Computed values

Task: estimate the DFT-r2SCAN result for the (010) surface of TaCu$_2$TlS$_4$ (Ama2).
Answer: valence band maximum below the vacuum level 5.24 eV

Task: estimate the PBE0 result for ZnLaCaBaO$_4$F (Fmmm).
Answer: E$_f$ -2.93 eV/atom

Task: estimate the r2SCANh result for NiMg$_3$O$_4$ (Cm) (remark: the magnetic order is undecided).
Answer: net magnetic moment μ 0.00 μB/atom

Q: What does DFT-PBEsol give for CuAu6In2 (P-62m)?
A: The E$_f$ is -0.07 eV/atom.

Q: What does DFT-r2SCAN give for the (10-10) surface of La6Rh5 (P-31c)?
A: The vacuum work function is 2.69 eV.

Q: What does DFT-HSE06 give for In5Al7O18 (Cm)?
A: The E$_f$ is -2.47 eV/atom.

Task: estimate the DFT-r2SCAN result for LiLa3Ta2O8F4 (C2/c).
Answer: net magnetic moment μ 0.00 μB/atom

Task: estimate the r2SCAN+rVV10 result for NbSeO$_3$F$_3$ (P3).
Answer: E$_f$ -2.35 eV/atom

Q: What does DFT-r2SCAN give for Mo$_2$InCuO$_8$ (P$\bar{1}$)?
A: The atomic volume is 16.4 Å3/atom.
Measurements on Mo2InCuO8 (C2/c) find a volume of 11.46 Å³/atom (diffraction).

Task: estimate the DFT-r2SCAN result for SrLa16Au24Al7 (Cm).
Answer: atomic volume 24.5 Å3/atom

Task: estimate the DFT-r2SCAN result for the (001) surface of Cu$_2$Se (P$\bar{1}$).
Answer: specific surface energy 0.05 J m-2

Q: What does DFT-r2SCAN give for the (012) surface of TiNiSi-type OsNbSi?
A: The vacuum work function is 4.36 eV.

Q: What does r2SCAN+rVV10 give for Cu$_2$Bi$_2$Pb$_2$O$_4$TeSe (Pmma)?
A: The net magnetic moment μ is 0.00 μB/atom.

Q: What does DFT-HSE06 give for Pb$_3$LiSiS$_4$Br$_3$ (P6$_3$)?
A: The E$_f$ is -0.94 eV/atom.

Q: What does DFT-r2SCAN give for the (130) surface of NaZr5N7 (Cmcm)?
A: The specific surface energy is 1.38 J m-2.

Q: What does DFT-HSE06 give for MgScGaO4 (P2/m)?
A: The HSE06 minimum same-k energy spacing from the lowest conduction band to the next near the conduction band minimum (up to 5 eV) is 1.33 eV.

Task: estimate the r2SCAN+rVV10 result for PdZnF$_6$ (R$\bar{3}$).
Answer: theoretical VBM–CBM gap 2.19 eV

Task: estimate the DFT-HSE06 result for Mo$_3$Sb$_2$O$_{12}$ (Pbcn).
Answer: theoretical VBM–CBM gap 4.07 eV

Q: What does r2SCAN+U+rVV10 give for Cu$_{15}$O$_{16}$ (P$\bar{1}$)?
A: The shear modulus G is 43 GPa and the Young's modulus E is 117 GPa.

Task: estimate the DFT-r2SCAN result for the (11-20) facet of praseodymium tungsten nitride (PrWN3) (R3c).
Answer: specific surface energy 1.47 J m-2

Task: estimate the DFT-r2SCAN result for a neutral silicon-site vacancy in Lu$_8$Si$_4$O$_{19}$ (P1).
Answer: change in net magnetic moment per vacancy 0.00 μB

Task: estimate the DFT-r2SCAN result for Pd$_3$Cs$_2$Se$_4$ (Fmmm).
Answer: E$_f$ -0.87 eV/atom

Task: estimate the DFT-r2SCAN result for W$_2$AlKO$_8$ (R$\bar{3}$m).
Answer: E$_f$ -2.48 eV/atom

Q: What does r2SCAN+U+rVV10 give for Mn$_{13}$Ge$_2$I$_{24}$ (P$\bar{1}$)?
A: The E$_f$ is -0.70 eV/atom.

Task: estimate the DFT-r2SCAN result for ordered BaW$_{0.5}$Mo$_{0.5}$O$_4$ (I$\bar{4}$).
Answer: optical dielectric constant calculated with r2SCAN 3.32

Q: What does DFT-HSE06 give for chalcopyrite ZnSiN$_2$?
A: The theoretical min. direct gap is 4.77 eV.

Q: What does r2SCANh give for Sr12PbBi5PtSc5O36 (P1)?
A: The theoretical VBM–CBM gap is 1.91 eV.

Q: What does DFT-r2SCAN give for the (001) surface of Sc$_{10}$Y$_2$K$_2$Ge$_3$S$_{12}$ (C2/m)?
A: The specific surface energy is 0.34 J m-2.

Task: estimate the HSEsol result for AlZn$_8$Mg$_3$Te$_{12}$ (P1).
Answer: atomic volume 29.4 Å3/atom

Task: estimate the DFT-r2SCAN result for AlCoO$_3$ (R$\bar{3}$) (non-spin-polarized).
Answer: ρ 5.22 g/cm³ and cohesive energy (E$_{coh}$) 5.64 eV/atom

Q: What does DFT-r2SCAN give for Ru$_{13}$Ti$_8$Ge$_7$ (Cm) (remark: the magnetic order is undecided)?
A: The net magnetic moment μ is 0.00 μB/atom.

Task: estimate the DFT-r2SCAN result for the (0001) surface of rhombohedral V$_2$O$_3$.
Answer: specific surface energy 1.56 J m-2